DFT results

Compound  Symmetry  Case  Theory  Remark  Result  experiment
ordered Rb0.5Na0.5Br  P4/nmm  -  r2SCAN  doubtful  mh* (harmonic average over directions) 1.266 m₀  -
hexagonal Sb2Te  P-3m1  +3% biaxial strain in the (0001) plane, other dimensions held  LDA  -  DOS near EF (about ±0.2 eV) 0.051 states/eV per atom  -
CsCuSe  Cmcm  -  WC  -  calculated bandgap energy 1.6 eV  -
LiYPdSi  F-43m  -  HSE06  -  calculated smallest valence-to-conduction band gap at the same k-point 1.181 eV  -
MnFe7N2  I4/mmm  -  r2SCAN  -  DOS near EF (about ±0.4 eV) 0.627 states/eV per atom; spin polarisation in the vicinity of the Fermi level -69.22 %; highest Γ-point phonon frequency of the simulation cell 728.9 cm-1; largest local magnetic moment (spin contribution) 3.103 μB  -
TaTiB4  P6/mmm  -  LDA  -  DOS near EF (about ±0.2 eV) 0.223 states/eV per atom  -
Cd3Hg3Se2Te4  Cm  +1.2% uniaxial strain along [010]  r2SCAN  -  cell length a 16.77 Å; b-axis length 4.603 Å; lattice constant c 10.77 Å; density 6.681 g/cm3; mean distance to the closest neighbouring atom 2.745 Å; shortest Se nearest-neighbour distance 2.664 Å  -
GaPbO3  P-31m  -  r2SCAN  without LO-TO splitting  highest optical phonon frequency at Γ 662 cm-1  -
Rb2CsIrO6  Fm-3m  -  PBEsol  -  calculated bandgap energy 0.5 eV  -
ZnSiN2  R-3m  -0.5% uniaxial strain along [11-20]  rMS-RPBEl  -  calculated bandgap energy 2.5 eV  -
chalcostibite CuSbS2  Pnma  at 2 GPa  r2SCAN  -  mean atomic volume 20 Å³/atom  CuSbS2 (Pnma) at ambient pressure: volume 20.69 Å³/atom (diffraction)
Na2TeF6  P-31m  -  HSE06  -  density 3.594 g/cm3; mean distance to the closest neighbouring atom 2.133 Å; cell length a 5.596 Å; lattice constant c 4.899 Å; average Na-site bond length (6 nearest neighbors) 2.321 Å  -
CuCNS  P63mc  -  PET-OMat-S (machine-learned potential)  -  mean atomic volume 18 Å³/atom  CuCNS (Pbca): volume 16.53 Å³/atom (diffraction)
AcScTeO6  P312  -1% uniaxial strain along [0001]  HSE06  -  lowest ω_opt(Γ) (< 0 if imaginary) 97.43 cm-1  -
Ca2La4Sn2ON  I4/mmm  -  LDA  -  DOS near EF (about ±0.2 eV) 0.686 states/eV per atom  -
HfPtNi2  P4/mmm  on the lattice of HfPtPd2  BEEF-vdW  without LO-TO splitting  highest optical phonon frequency at Γ 146 cm-1  -